Computed values

With PBE, we obtain for Mo2P3F3 (Cmmm) a Debye temperature from elastic constants of 415.9 K.

Calculations on akimotoite (MgSiO3) (R-3, No. 148) (biaxially strained by +3% in the (0001) plane, cell otherwise fixed) with r²SCAN (remark: without LO-TO splitting) yield a highest phonon wavenumber at q = 0 (without LO–TO splitting) of 755 cm-1. In experiments on unstrained MgSiO3 (R-3), the highest zone-centre phonon is 802 cm⁻¹ (powder, 293 K, Raman spectroscopy).

Calculations on CoAg4 intermetallic (P-1, No. 2) with PBEsol yield an E_form of 0.28 eV/atom.

Calculations on B1 ZrN with LDA yield a density of electronic states g(E) within roughly 0.2 eV on either side of the Fermi level of 0.338 states/eV per atom and an avg. Fermi velocity vF of 10.11 10⁵ m/s.